SmMnSi (P4/nmm): theory against experiment

Lattice constant c. Calculations give 7.193 Å with DFT (PBEsol). Experiment gives 7.255 Å (powder X-ray diffraction), 7.201 Å (powder diffraction) and 7.159 Å (polycrystal, powder X-ray diffraction).

Lattice constant a. Calculations give 3.913 Å with DFT (PBEsol). In the lab it is 4.047 Å (powder X-ray diffraction) and 4.044 Å (polycrystal, powder X-ray diffraction).